Computed values

α-BeH2 in Ibam by HSE06 => enthalpy of formation -0.08 eV atom⁻¹; vs experiment: BeH2 (phase not stated): formation enthalpy -19.05 kJ/mol (298 K)
Y3N2 in #166 by r2SCAN+rVV10 => enthalpy of formation -1.60 eV atom⁻¹
TiRaO3 in #99 by r²SCAN => volume per atom 13.9 Å^3/atom
BHF2 in #63 by HSE06+D3 => enthalpy of formation -1.91 eV atom⁻¹
ScYTe2Se2 in #15, temperature: 600, bands: hse06, carriers: electrons, doping: 19 by AMSET without the carriers' screening of phonons (r2SCAN's bands fitted to HSE06's, with spin-orbit coupling) => Seebeck coefficient calculated with AMSET at 600 K and an electron concentration of 10¹⁹ cm⁻³ -380 μV K⁻¹, n-type PF_max at 600 K calculated with AMSET 23.0 μW/(cm K²), maximum n-type power factor along the best axis at 600 K (AMSET) 68.8 μW/(cm K²), n-type power factor anisotropy at 600 K (AMSET, best-axis peak over worst-axis value at the same doping) 206.8, peak n-type ZT at 600 K with an assumed lattice thermal conductivity 0.60
monoclinic AlNbO4 in C2/m by r²SCAN => volume per atom 11.8 Å^3/atom
B4 magnesium oxide by r2SCAN0 => volume per atom 11.6 Å^3/atom; vs experiment: MgO (Fm-3m): volume 9.34 Å³/atom (diffraction)
BaSe2 (barium diselenide) in #20, temperature: 300 by Boltzmann equation in r2SCAN+rVV10 => lattice thermal conductivity (κ_xx + κ_yy + κ_zz)/3 at room temperature (r2SCAN, BTE) 1.32 W/m·K, lattice thermal conductivity along the least conductive direction at room temperature (BTE, r2SCAN) 1.19 W/m·K, highest-to-lowest directional ratio of lattice thermal conductivity κ_l at room temperature obtained by solving the BTE with r2SCAN force constants 1.28, average phonon linewidth-to-frequency ratio at room temperature from the Boltzmann transport equation with r2SCAN 2.84 %, off-diagonal share of the lattice thermal conductivity at room temperature from r2SCAN Boltzmann transport 20.65 %
NbTa in #221 by phonons alone in r2SCAN, at 300 K => electron λ_mfp (300 K, r2SCAN) 2.9 nm
ZnCdSbAs in #29 by derived from AMSET without the carriers' screening of phonons (r2SCAN's bands fitted to HSE06's, with spin-orbit coupling), and from the phonons' Boltzmann equation (r2SCAN) => dimensionless figure of merit at 600 K, optimized over hole concentration, with the phonon thermal conductivity scaled from 300 K 0.87
Pb5TeS4 in I4/m by r²SCAN => volume per atom 28.4 Å^3/atom
Sn3CuTa2Zr3 in #193 by r²SCAN => enthalpy of formation -0.40 eV atom⁻¹
Ag2LiSb in #194 by r²SCAN => volume per atom 19.8 Å^3/atom
Mn2Li2N3(20-1) slab in #12 by r²SCAN => surface energy γ 0.63 J/m2
Cu4KTe2S(102) slab in #123 by GGA-PBEsol => vacuum work function 4.53 eV
TiHfNi2La4O12 in #2 by r2SCAN+U (remark: without LO-TO splitting) => ω_max(Γ) 784 1/cm